PbZn6S6Se [R3m, No. 160]
functional: PET-OMat-S (machine-learned potential)
volume per atom: 22 Å^3/atom

NiPdP [P-62m, No. 189]
functional: r²SCAN
volume per atom: 12 Å^3/atom

Pd2AuGaSn [P3m1]
functional: PBEsol
volume per atom: 18 Å^3/atom

tetragonal tungstia [P4/ncc, No. 130], biaxial ε∥ = -2%, (001) plane
functional: MACE-MPA-0 (machine-learned potential)
volume per atom: 14 Å^3/atom
experiment: unstrained WO3 (P4/ncc): volume 13.74 Å³/atom (diffraction)

SrMgGaAl2 [Imm2]
functional: TPSS
volume per atom: 23 Å^3/atom

Mg2Cd4Se5Te [P3m1, No. 156], under 0.5 GPa pressure
functional: HSE06
volume per atom: 29 Å^3/atom

HgCd3Te4 [Pmm2, No. 25]
functional: LDA
volume per atom: 33 Å^3/atom

Cu2AuPSe4 [I-42m, No. 121]
functional: HSE06
volume per atom: 22 Å^3/atom

Cd2OS [P3m1]
functional: PBEsol
volume per atom: 20 Å^3/atom

ruthenium dinitride [Pnnm, No. 58], +1.5% uniaxial strain parallel to [001]
functional: HSE12s
volume per atom: 9 Å^3/atom

InBi3Se3Te3 [R3m, No. 160]
functional: rVV10
volume per atom: 32 Å^3/atom

Mg2SiGeSb4 [I-4]
functional: SevenNet-l3i5 (machine-learned potential)
volume per atom: 32 Å^3/atom

Cu2AlInW4O16 [C2]
functional: HSE06
volume per atom: 11 Å^3/atom

HfCa5BaO8 [Immm, No. 71]
functional: HSE06
volume per atom: 16 Å^3/atom

magnesium selenate [Pmn21, No. 31]
functional: r²SCAN+D3(BJ)
volume per atom: 12 Å^3/atom

In3Al2P4Bi [R3m, No. 160]
functional: r²SCAN+rVV10
volume per atom: 26 Å^3/atom

Al4Zr3Hf [Cm, No. 8]
functional: PET-OMAD-S (machine-learned potential)
volume per atom: 19 Å^3/atom

Au4Ti [I4/m, No. 87], -1.5% uniaxial strain parallel to [100]
functional: r²SCAN-L
volume per atom: 17 Å^3/atom

Cr2InB [P63/mmc]
functional: HSE06
remark: doubtful
volume per atom: 15 Å^3/atom

Cs4TlI4Cl [I4], -1.6% uniaxial strain along [100]
functional: HSE06
volume per atom: 54 Å^3/atom

TaSrNO2 [P4mm, No. 99]
functional: WC
volume per atom: 13 Å^3/atom

scrutinyite-type tin(IV) oxide, biaxial ε∥ = +1.6%, (001) plane
functional: CHGNet 0.3.0 (machine-learned potential)
volume per atom: 13 Å^3/atom
experiment: unstrained SnO2 (P42/mnm): volume 11.91 Å³/atom (diffraction)

titanium disulphide [P42/mnm, No. 136], under 6 GPa pressure
functional: optB86b-vdW
volume per atom: 18 Å^3/atom
experiment: TiS2 (C2/m) at ambient pressure: volume 39.12 Å³/atom (diffraction)

Nb2CN [Pmmn]
functional: r²SCAN
volume per atom: 11 Å^3/atom